Benchmark for NiNb3S6 (P6322)

Volume. Experiment gives 17.12 Å³/atom (diffraction). Calculations give 17.44 Å³/atom with r2SCAN, 17.37 Å³/atom with PBE and 17.16 Å³/atom with r²SCAN+rVV10.

Density. In the lab it is 5.15 g/cm³ (X-ray). Calculations give 5.13 g/cm³ with r²SCAN+rVV10, 5.06 g/cm³ with PBE and 5.04 g/cm³ with r2SCAN.

Lattice constant a. In the lab it is 5.746 Å (single crystal, 294 K, synchrotron single-crystal X-ray diffraction). Calculations give 5.801 Å with r2SCAN.